First-principles data

crystal, space group, case, measured, method, remark, result
Cu5Si2S7, P1, "As substituting for Si, 1 in 4", -, PBEsol, -, N(E) within ~0.4 eV of E_F 0.369 states/eV per atom
tetragonal CuCaBN, P4/nmm, "neutral missing B atom, pure-element reservoirs, 32-atom supercell", -, r2SCAN, -, E_f 2.60 eV
tetragonal Al₈Fe₄Lu, I4/mmm, "neutral missing Al atom (12-fold site), pure-element reservoirs, 26-atom supercell", -, vdW-DF2, doubtful: it includes the strain energy of another functional's geometry, E_f 1.85 eV
Ca2Ga2O5, Ima2, "Cd substituting for Ga (4-fold site), 12.5% Cd", -, LDA, "doubtful: the moment doesn't fit the electron count, so bands are partly filled on this k-mesh", cell spin magnetic moment 0.670 Bohr magnetons; highest spin magnetic moment among all atomic sites 0.127 Bohr magnetons
orthorhombic IrAsTe(0 1 0) surface, Pca2₁, 18.5 Å slab, -, HSE06, -, nearest-neighbor distance averaged over all atoms 2.501 angstrom; height difference between the highest and lowest nuclei in the film 16.95 angstrom; shortest nearest-neighbor distance 2.374 angstrom
SrPd2InSn, P4/nmm, "(100) surface, 4.7 Å film", -, vdW-DF-C09, doubtful: it includes the strain energy of another functional's geometry, surface energy per unit area 1.05 J/m2
orthorhombic GaAgTeSe, I2₁2₁2₁, -, -, HSE06, doubtful: it includes the strain energy of another functional's geometry, E_f -0.45 eV atom⁻¹
CrIr5, P-62m, "(10-10) surface, 8.1 Å film", -, PBEsol, -, calculated bandgap energy 0.00 eV
monoclinic AsOF, Cc, "Si on the As site, 1 in every 12 substituted", -, PBEsol, -, cell spin magnetic moment 1 Bohr magnetons
cubic ReRb₂Br₆(1 1 0) surface, Fm3̄m, 11.1 Å slab, -, HISS, not the ground state; doubtful: it includes the strain energy of another functional's geometry, surface energy per unit area 0.08 J/m2
tetragonal Ir₈Mn, I4/mmm, -, -, HSE06, -, N(E) within ~0.4 eV of E_F 0.566 states/eV per atom; spin polarization near the Fermi level 9.14 %; highest spin magnetic moment among all atomic sites 3.807 Bohr magnetons
tetragonal Ba₂O(1 0 0) surface, P4/nmm, 12.6 Å slab, -, MS-PBEl, -, calculated bandgap energy 0.00 eV
MgY2F8, C2/m, "(001) surface, 12.9 Å film", -, HSE06, -, calculated minimum direct band gap 8.452 eV
monoclinic NbSr₂N₃, C2/c, -, -, r2SCAN+D3(BJ), -, E_f -1.33 eV atom⁻¹
monoclinic HfS₃ (hafnium trisulfide), P2₁/m, -, "band gap 2.45 eV (monoclinic P2_1/m, single crystal, UV-VIS absorption)", rSCAN, -, calculated widest DOS gap near the Fermi level E_F 1.444 eV; calculated occupied-unoccupied gap 1.444 eV
monoclinic W₂VNbO₁₀, C2, -, -, PBEsol, doubtful: the cell and its end members may not have kept one structure, "E_mix (ref. NbWO₅ and VWO₅, both C2/c) 31.19 meV atom⁻¹"
KOsOCl4, -, "Ca substituting for K in a sheet, 1 in 4", -, r2SCAN, -, N(E) within ~0.4 eV of E_F 0.476 states/eV per atom; spin polarization near the Fermi level -32.09 %; highest spin magnetic moment among all atomic sites 0.184 Bohr magnetons
tetragonal Zn₄IrSc₅(1 0 1) surface, P4/mmm, 12.8 Å slab, -, BLYP, -, N(E) within ~0.2 eV of E_F 0.872 states/eV per atom
tetragonal AlAgMg₂S₄(1 0 0) surface, I4̄2m, 11.3 Å slab, -, MACE-MPA-0 (machine-learned potential), -, surface energy per unit area 0.83 J/m2
anti-CdI2-type dititanium oxide, -, "F on the O site, 1 in every 9 substituted", -, GFN1-xTB (tight binding), -, N(E) within ~0.4 eV of E_F 2.882 states/eV per atom
trigonal Zn₂PbSrO₂S₂, P3m1, -, -, TASK, doubtful, m_h* (harmonic average over directions) 1.617 m₀
cubic InNaFr₂Br₆, Fm3̄m, "neutral native Fr interstitial, simulation box of 30 atoms", -, r2SCAN, -, calculated widest DOS gap near the Fermi level E_F 2.123 eV; calculated occupied-unoccupied gap 0.000 eV
monoclinic IrPTe, P2₁/c, "C on the P site, 1 in every 8 substituted", -, HSE06, doubtful: it includes the strain energy of another functional's geometry, ΔE_sub 4.83 eV
monoclinic InMgF₅, C2/c, "neutral missing F atom (site 1 of 3), simulation box of 28 atoms", -, r2SCAN, -, cell spin magnetic moment 1 Bohr magnetons